MoNbS4 (P-6m2), biaxially strained by +3% in the (0001) plane, cell otherwise fixed | GFN1-xTB (tight binding) (remark: without LO-TO splitting) | highest optical phonon frequency at Γ 382 1/cm
Zn2MgO3 (Imm2), +2% equibiaxial strain in (001) | PBE | low-frequency dielectric constant 8.7
RhRu (Pm-3m) | SCAN | density of states within about 0.2 eV of the Fermi energy 1.332 states/eV per atom | average vF 4.926 10⁵ m/s | spin polarization P close to the Fermi level -27.18 % | maximum spin magnetic moment on a single atom 1.345 Bohr magnetons
SnGeS4 (P-3m1), +3.38% shear strain between [11-20] and [0001] | GW (G0W0@PBE) | calculated E_gap 1.24 eV
Nb2MgO6 (P2/c) | PBEsol | V/N 11.6 Å³ per atom; vs lab value: Nb2MgO6 (Pbcn): volume = 11.31 Å³/atom (diffraction)
ZnCoO2 (P3m1), ferromagnetic order | PBE | calculated E_gap 0.00 eV
clausthalite (PbSe), -1% equibiaxial strain in (111) | LDA | V/N 27.2 Å³ per atom; vs lab value: unstrained PbSe (Fm-3m): volume = 28.67 Å³/atom (298 K, diffraction)
ilmenite-type MgGeO3 (R-3) | PET-MAD-S 1.6+D3(BJ) (machine-learned potential) | bulk elastic modulus 186 GPa; vs lab value: bulk modulus = 195 GPa (ilmenite)